| formula | symmetry | case | functional | average volume per atom [A^3/atom] | measured |
|---|---|---|---|---|---|
| triclinic AlPN2 | No. 2 | - | r2SCAN meta-GGA | 14.4 | - |
| AcAlSi | I41md | - | r2SCAN meta-GGA | 25.1 | - |
| Ta3RhH | Ama2 | - | r²SCAN+rVV10 | 14.0 | - |
| CaPtAs | P-6m2 | - | r2SCAN meta-GGA | 21.3 | - |
| tetragonal RhAgRb2I6 | No. 87 | spin polarization neglected | r²SCAN+rVV10 | 35.6 | - |
| NaVWO6 | Cm | - | r2SCAN meta-GGA | 12.8 | - |
| cubic Au2CaLi | No. 225 | - | r2SCAN meta-GGA | 20.3 | - |
| NbOCl3 | P-421m | - | r²SCAN+rVV10 | 22.8 | volume 23.43 Å³/atom (diffraction) |
| Ni2TiIn | Fm-3m | - | r2SCAN meta-GGA | 13.9 | - |
| tetragonal Ir3Zr4Sc2Y | No. 127 | - | r2SCAN meta-GGA | 21.7 | - |
| TaP | Fm-3m | no spin | r2SCAN meta-GGA | 16.0 | - |
| orthorhombic TaCsSe3 | No. 36 | - | r2SCAN meta-GGA | 31.8 | - |
| tetragonal Ru2SrP2 | No. 139 | - | r2SCAN meta-GGA | 18.4 | - |
| orthorhombic Cu4LiAs | No. 63 | - | r²SCAN+rVV10 | 13.1 | - |
| trigonal Sr2CN2F2 | No. 164 | - | r²SCAN+rVV10 | 16.6 | - |
| monoclinic BiO(IO3) (bismuth oxyiodate) | No. 14 | - | r²SCAN+rVV10 | 14.8 | BiO(IO3) (Pca21): volume 14.96 Å³/atom (296 K, diffraction) |